Simulation summary

orthorhombic Ni3W (Pmmn) by r2SCAN => unit cell dimension a 4.204 Å, unit-cell edge length b 4.986 Å, unit-cell parameter c 4.415 Å, theoretical density 12.91 g/cm^3, average nearest-neighbor distance ⟨d_NN⟩ 2.483 Å
monoclinic C6Cl2N2S4 (P21/c), pressurized to 2 GPa by r2SCAN+D3(BJ) => unit cell dimension a 3.621 Å, unit-cell edge length b 7.644 Å, unit-cell parameter c 15.32 Å, theoretical density 2.366 g/cm^3, average nearest-neighbor distance ⟨d_NN⟩ 1.488 Å, minimum first-shell coordination distance d_min of Cl 1.708 Å; vs experiment: C6Cl2N2S4 (P21/c): a = 3.85, b = 7.958, c = 15.528 Å (293 K, X-ray diffraction, on the paper's own axes)
cubic InPtTi6 (Pm-3), pressurized to 1.5 GPa by r2SCAN => unit cell dimension a 5.103 Å, theoretical density 7.462 g/cm^3, average nearest-neighbor distance ⟨d_NN⟩ 2.549 Å, minimum first-shell coordination distance d_min of In 2.876 Å, longest In bond length in the first coordination shell 2.876 Å, relative change in volume ΔV/V_0 -1.051 %
K2Sn4SeS7 (P1), +1% biaxial strain in the (010) plane by HSE06 => unit cell dimension a 6.397 Å, unit-cell edge length b 7.290 Å, unit-cell parameter c 9.928 Å, theoretical density 3.239 g/cm^3, average nearest-neighbor distance ⟨d_NN⟩ 2.521 Å, minimum first-shell coordination distance d_min of K 3.254 Å
CaAlBr6 (Fm-3m) by r2SCAN => unit cell dimension a 10.67 Å, theoretical density 2.985 g/cm^3, average nearest-neighbor distance ⟨d_NN⟩ 2.523 Å
tetragonal Pt2Mo2TiTa3 (I4mm) by r2SCAN => unit cell dimension a 4.602 Å, unit-cell parameter c 12.40 Å, theoretical density 14.83 g/cm^3, average nearest-neighbor distance ⟨d_NN⟩ 2.758 Å
Pb2ZnS2Se (Cmc21), -0.5% biaxial strain in the (001) plane by r2SCAN => unit cell dimension a 11.96 Å, unit-cell edge length b 9.182 Å, unit-cell parameter c 6.276 Å, theoretical density 6.001 g/cm^3, average nearest-neighbor distance ⟨d_NN⟩ 2.468 Å, minimum first-shell coordination distance d_min of Pb 2.667 Å
rhombohedral Sc4ZnAs4S (R3m) by r2SCAN => unit cell dimension a 4.205 Å, unit-cell parameter c 52.38 Å, theoretical density 3.583 g/cm^3, average nearest-neighbor distance ⟨d_NN⟩ 2.542 Å, minimum first-shell coordination distance d_min of As 2.398 Å, longest As bond length in the first coordination shell 2.658 Å